First-principles data

- Hg3(BO3)2 (R-3c): r2SCANh volume 13.9 Å³/atom [expt.: volume = 13.55 Å³/atom (293 K, diffraction)]